{"compound": "V2WCr3", "space_group": "Cmmm", "method": "DFT-r2SCAN", "volume [Å³ per atom]": 13.2}
{"compound": "MnCoGe", "space_group": "P6_3mc", "method": "DFT-r2SCAN", "volume [Å³ per atom]": 12.8}
{"compound": "HfTiN2", "space_group": "P6_3/mmc", "method": "DFT-r2SCAN", "volume [Å³ per atom]": 10.7}
{"compound": "Hf4SiN3", "space_group": "P6_3/mmc", "method": "DFT-PBEsol", "volume [Å³ per atom]": 13.0}
{"compound": "ScNb3C4", "space_group": "Pm-3m", "method": "DFT-r2SCAN", "volume [Å³ per atom]": 11.4}
{"compound": "UZr5C6", "space_group": "C2/m", "method": "DFT-r2SCAN", "volume [Å³ per atom]": 13.5}
{"compound": "CaHf(BO3)2", "space_group": "R-3", "method": "PBE0", "volume [Å³ per atom]": 11.3}
{"compound": "BaCu4TiO(PO4)4", "space_group": "P42_12", "method": "r2SCAN+U", "volume [Å³ per atom]": 12.2, "experiment": "volume 12.16 Å³/atom (294 K, diffraction)"}
{"compound": "SrAg2SiS4", "space_group": "I-42m", "method": "DFT-r2SCAN", "volume [Å³ per atom]": 21.9}
{"compound": "AgIn3", "space_group": "R-3m", "method": "DFT-r2SCAN", "volume [Å³ per atom]": 23.6}
{"compound": "Th2SI2", "space_group": "R-3m", "method": "rev-vdW-DF2", "volume [Å³ per atom]": 31.7}
{"compound": "WC-type ZrSe", "space_group": "P-6m2", "method": "DFT-r2SCAN", "volume [Å³ per atom]": 20.1}
{"compound": "La5Bi4Te", "space_group": "Immm", "method": "r2SCAN+rVV10", "volume [Å³ per atom]": 35.8}
{"compound": "Ag2GaTe3", "space_group": "Cc", "method": "r2SCAN+rVV10", "volume [Å³ per atom]": 30.2}
{"compound": "BaZnCl4", "space_group": "Pbcn", "method": "r2SCAN+rVV10", "volume [Å³ per atom]": 27.9, "experiment": "volume 28.37 Å³/atom (diffraction)"}
{"compound": "Sb2TeS2", "space_group": "R-3m", "method": "r2SCAN+rVV10", "volume [Å³ per atom]": 27.0}